Task: estimate the HSE06 result for cubic Ni₃CrS₄ in #215.
Answer: computed band gap 0.49 eV

Task: estimate the GW (G0W0 from r2SCAN) result for Ag3PO4 in P-43n.
Answer: computed band gap 2.41 eV

Task: estimate the HSE06 result for triclinic MnAuBr₄ in #2.
Answer: computed band gap 1.03 eV

Q: What does GW (G0W0 from r2SCAN) give for rock-salt AgBr?
A: The computed band gap is 2.60 eV.
Experimentally, it has a band gap of 2.5 eV (powder, UV-vis diffuse reflectance).

Task: estimate the r2SCAN+U result for Zn2V3O8 in P1.
Answer: computed band gap 1.02 eV

Task: estimate the HSE06 result for trigonal Rb₃Cu₂PdCl₉ in #164.
Answer: computed band gap 0.13 eV

Q: What does G0W0 from r2SCAN, plus r2SCAN's shift by spin-orbit coupling give for monoclinic Tl₂Hg₃S₄ in #15 (on the r2SCAN+rVV10 structure)?
A: The computed band gap is 2.46 eV.
In the lab, it shows an optical gap of 2.05 eV (at an unstated temperature).

Task: estimate the r2SCAN+rVV10 result for monoclinic RbNaPdAs in #11.
Answer: computed band gap 0.00 eV

Q: What does HSE06 give for orthorhombic NaLiCe₂S₄ in #74?
A: The computed band gap is 2.50 eV.

Task: estimate the GW (G0W0 from r2SCAN) result for hexagonal CuAuAl₂O₄ in #187.
Answer: computed band gap 2.39 eV

Task: estimate the HSE06 result for monoclinic Rb₅UO₆ in #12.
Answer: computed band gap 1.02 eV

Task: estimate the GW (G0W0 from r2SCAN) result for rhombohedral TiNb₃O₆ in #148.
Answer: computed band gap 1.20 eV

Task: estimate the G0W0 from HSE06 result for monoclinic Cu₂SnS₃ (on the HSE06 structure).
Answer: computed band gap 0.98 eV

Q: What does GW (G0W0 from r2SCAN) give for hexagonal LuCuO₂ in #194?
A: The computed band gap is 4.05 eV.

Q: What does GW (G0W0 from r2SCAN) give for orthorhombic LaMg₂TaN₄ in #31?
A: The computed band gap is 3.65 eV.

Q: What does GW (G0W0 from r2SCAN) give for Ba2Cu3VS6 in C2/c?
A: The computed band gap is 1.42 eV.

Task: estimate the G0W0 from r2SCAN, plus r2SCAN's shift by spin-orbit coupling result for orthorhombic BaV₂O₅(SeO₃) in #62 (on the r2SCAN structure).
Answer: computed band gap 3.45 eV
As measured, it has a band gap of 2.13 eV (powder, UV-vis diffuse reflectance).

Task: estimate the HSE06 result for trigonal RbFeIO₆ in #149.
Answer: computed band gap 3.15 eV

Task: estimate the HSE06 result for Cs8Au3I4 in C2/m.
Answer: computed band gap 0.44 eV

Task: estimate the evGW0 result for monoclinic AlVTe₂O₈ in #14 (on the r2SCAN+rVV10 structure).
Answer: computed band gap 4.92 eV
Experimentally, it has a band gap of 2.9 eV (UV-vis diffuse reflectance).

Task: estimate the HSE06 result for monoclinic NbI₃ in #15.
Answer: computed band gap 1.10 eV

Q: What does G0W0 from r2SCAN, plus r2SCAN's shift by spin-orbit coupling give for half-Heusler YNiSb (on the r2SCAN structure)?
A: The computed band gap is 0.53 eV.

Task: estimate the GW (G0W0 from r2SCAN) result for tetragonal Sr₂CuGaO₃S in #129.
Answer: computed band gap 2.47 eV
In the lab, Sr2CuGaO3S (P4/nmm) shows a band gap of 2.43 eV (powder, diffuse reflectance).

Q: What does r2SCAN+rVV10 give for trigonal Li₂NpBr₆ in #162?
A: The computed band gap is 1.73 eV.